Within PET-OMat-S (machine-learned potential), 19H-silicon carbide is found to have a volume of 10.5 Å³/atom. Experimentally, it has a volume of 10.34 Å³/atom (diffraction).
Within DFT-r2SCAN, zirconium silicate (space group P2, no. 3) is found to have a volume of 18.8 Å³/atom. When ZrSiO4 (I41/amd) is measured, the volume is 10.86 Å³/atom (diffraction).